Computed values

Ge2SSe (space group P21/m), nanosheet, 1-layer slab | rev-vdW-DF2 | ionization potential 4.80 eV [lab value: Ge2SSe (alloy, Pnma): ionisation energy = 5.6 eV (XPS)]
Ga4AlAs5 (space group I-4), (100) surface, 4.5 Å film | PBEsol | mean distance to the nearest neighbour 2.490 Å | distance between the film's outermost nuclei 3.914 Å | shortest distance between two atoms 2.431 Å
double perovskite strontium nickel tungstate (space group I4/m), (100) facet, 8.4 Å thick | CHGNet 0.3.0+D3(BJ) (machine-learned potential) (remark: not the ground state) | surface energy 1.40 J/m²
CuGaPCl (space group I212121) | revPBE | theoretical widest gap near the Fermi level 0.934 eV | theoretical gap between filled and empty levels 0.934 eV
MnFePdNi3Pt2 (space group Amm2) | PBE | energy of formation -0.20 eV per atom
Sn2S3Se, neutral Se vacancy in a sheet, 36-atom supercell | PBEsol | electron affinity 5.17 eV
niobium phosphide (space group I41md), (110) facet, 4.7 Å thick | revPBE | work function 4.56 eV
CsRbSnI6 (space group F-43m), substitutional Ga on the Sn site, on 1 of 4 sublattice sites | PBEsol | substitution energy 0.69 eV